Computed values

vanadium dioxide in C2/c by r2SCAN+U => V/N 11.3 Å3/atom; vs measured: VO2 (P21/c): volume 9.79 Å³/atom (diffraction)
Hg2IrBr8 (mercury iridium bromide) in C2/m by r2SCAN+rVV10 => V/N 29.4 Å3/atom
GdMn12 intermetallic in Imm2 by DFT (r2SCAN) => V/N 16.1 Å3/atom; vs measured: GdMn12 (I4/mmm): volume 13.68 Å³/atom (diffraction)
LiCdF3 in P6322 by DFT (r2SCAN) => V/N 12.0 Å3/atom
HfTaZn4 in F-43m by DFT (r2SCAN) => V/N 15.3 Å3/atom
NbRuGe in Pnma by DFT (r2SCAN) => V/N 15.5 Å3/atom
TiV14Mo intermetallic in Cmmm by DFT (r2SCAN) => V/N 13.8 Å3/atom
ZrGaSi (zirconium gallium silicide) in Cmcm by DFT (r2SCAN) => V/N 17.4 Å3/atom